Computed values

According to SOGGA, Cl substituting for N (site 4 of 4) in Ti5Ta3N4 (P4mm) (1 in 16) has a DOS within ~0.4 eV of E_F of 0.744 states/eV per atom. At the HSE level, a neutral Sc vacancy in ScRu2Ga2 (P4/mbm) (30-atom simulation cell) shows a DOS within ~0.4 eV of E_F of 0.242 states/eV per atom. At the SevenNet-l3i5 (machine-learned potential) level, Ti4GaS8 (001) (F-43m) (4.9 Å thin film) shows a γ_surf of 0.2 J m-2. According to HSE12s, Ta incorporated on the Ti sublattice (site 2 of 2) in Zr2Ti3VC6 (P4/mmm) (sublattice concentration 1/12) has a DOS within ~0.4 eV of E_F of 0.196 states/eV per atom. According to r²SCAN, D019 Ti3Sn (10-10) (5.1 Å thin film) has a work function φ of 4.5 eV. At the r²SCAN level, neutral C at an interstitial site in YPd3Al2 (P63/mmc) (36-atom simulation cell) shows a largest atomic shift in the host crystal of 0.284 angstrom. According to PET-OMAD-S (machine-learned potential), HfNb3Rh12 (Im-3m) has a modulus of rigidity (Hill average) of 136.9 GPa, an aggregate Young's modulus Y (VRH) of 345.2 GPa, an ω_max(Γ) of the simulation cell of 220.9 cm⁻¹, an enthalpy of mixing ΔH_mix from the Pm-3m end members NbRh3 and HfRh3 of -8.319 meV per atom, a Poisson's ratio (Voigt–Reuss–Hill average) of 0.261 and a longitudinal sound velocity v_l (polycrystalline) of 5.872 km s⁻¹. At the MACE-MPA-0 (machine-learned potential) level, the (100) surface of Hg3Zn2Te5 (I-4m2) (4.5 Å film) shows a γ_surf of 0.1 J m-2. At the GGA-PBEsol level, Co2Pt6Ni (010) (Fmmm) (16.8 Å thin film) shows a work function φ of 5.5 eV. At the GGA-PBEsol level, Hf2TiCrN4 (I-4m2) shows a v_t (polycrystal) of 3.900 km s⁻¹ and an elastic Debye temperature θ_D of 592.2 K. At the HISS level, Zr2Ag3PdSn2 (Pn-3m) (remark: doubtful: the cell and its end members may not have kept one structure) shows an enthalpy of mixing ΔH_mix from the Fm-3m end members ZrPd2Sn and ZrAg2Sn of -11.88 meV per atom. At the MS-B86bl level, a neutral Au vacancy (next to 3 Ag, 1 Au and 8 Pd) in Pd4Au2Ag (P1) (28-atom supercell, referenced to the pure elements) (remark: doubtful: it includes the strain energy of another functional's geometry) shows an E_form of 1.7 eV. At the PBEsol+DMFT level, Au substituting for Fe (site 1 of 3) in FeGa (R-3m) (1 in 13) shows a largest screened d-shell local moment in the paramagnetic phase of 1.608 μ_B and a largest instantaneous d-electron local moment of 2.218 μ_B. At the HSE06+D3 level, a 2D slab of AlCl3 (R-3) (number of layers: 4) shows a cleavage energy E_cl of 0.1 J m-2. At the r²SCAN+SOC level, Ca5Au4Ge (110) (P4/mmm) (5.0 Å thin film) (remark: doubtful: it includes the strain energy of another functional's geometry) shows a γ_surf of 0.7 J m-2. According to MACE-MPA-0 (machine-learned potential), Fe12Ir2AlSn (P2/m) has a v_t (polycrystal) of 2.576 km s⁻¹ and an elastic Debye temperature θ_D of 366.9 K. According to DFT-LDA, Be incorporated on the Ga sublattice in Ga2S2Te (I41md) (sublattice concentration 1/16) (remark: doubtful: it includes the strain energy of another functional's geometry) has a substitution energy E_sub of 0.7 eV. At the GGA-PBEsol level, Ge incorporated on the Si sublattice in TiTa2Si2 (P4/mbm) (sublattice concentration 1/12) shows a substitution energy E_sub of 0.6 eV. According to r²SCAN, Nb substituting for Si in Heusler MnCo2Si (Fm-3m) (1 in 8) has a DOS within ~0.4 eV of E_F of 0.304 states/eV per atom, a spin polarization P close to the Fermi level of 84.43 %, a total spin moment m_s of the cell of 41 μ_B and a maximum site-projected spin moment of 3.267 μ_B. At the MS-B86bl level, a neutral O interstitial in BaIr2 (P4332) (24-atom cell, Ir-rich) (remark: doubtful: it includes the strain energy of another functional's geometry) shows an E_form of -1.4 eV. At the r²SCAN+rVV10 level, Fe incorporated on the Ti sublattice in alpha-TiAu (sublattice concentration 1/16) shows a substitution energy E_sub of 1.5 eV. At the MACE-MPA-0 (machine-learned potential) level, Au incorporated on the Zn sublattice (12-fold site) in Zr3Zn3N (Fd-3m) (sublattice concentration 1/12) shows a substitution energy E_sub of -0.5 eV. According to DFT-LDA, a neutral Si vacancy in ordered TiSi0.5Ge1.5 (C222) (36-atom supercell, referenced to the pure elements) (remark: doubtful: it includes the strain energy of another functional's geometry) has an E_form of 2.3 eV. At the GGA-PBEsol level, KTlInF7 (Amm2) shows an average electron effective mass of 0.47 m0. According to HSEsol, a sheet of AsSeCl (P21/m) (1 layer) has a calculated VBM–CBM gap of 1.8 eV. At the r²SCAN level, In4GaAlSb6 (Pmm2) (remark: doubtful) shows a DOS within ~0.4 eV of E_F of 0.433 states/eV per atom. At the GGA-PBEsol level, NaCl-type PuSe shows a lattice parameter along the a axis of 5.774 angstrom, a density of 11.15 g cm⁻³, a mean nearest-neighbour distance of 2.887 angstrom and a mean nearest-neighbour (NN) distance of selenium for a coordination number of 6 of 2.887 angstrom. Measurements on it find a = 5.775 Å (300 K). At the r²SCAN+SOC level, Hg incorporated on the Al sublattice in MgCu6Al (P-6m2) (sublattice concentration 1/6) (remark: doubtful: it includes the strain energy of another functional's geometry) shows a substitution energy E_sub of 1.2 eV. According to GGA-PBEsol, Pb substituting for Ga in LaYPd5Ga2 (P4/mmm) (1 in 8) has a DOS within ~0.4 eV of E_F of 0.490 states/eV per atom. According to r²SCAN, neutral interstitial O in Sc4O (Pm-3m) (35-atom simulation cell) has a largest atomic shift in the host crystal of 0.110 angstrom. At the GGA-PBEsol level, B substituting for C in rock-salt ZrC (Fm-3m) (1 in 16) shows a DOS within ~0.4 eV of E_F of 0.183 states/eV per atom. According to r²SCAN, a neutral Ni vacancy (site 2 of 2) in CrRhNi2 (F222) (32-atom simulation cell) (remark: doubtful) has a DOS within ~0.4 eV of E_F of 1.141 states/eV per atom, a spin polarization P close to the Fermi level of -1.27 %, a total spin moment m_s of the cell of 0.936 μ_B and a maximum site-projected spin moment of 2.696 μ_B.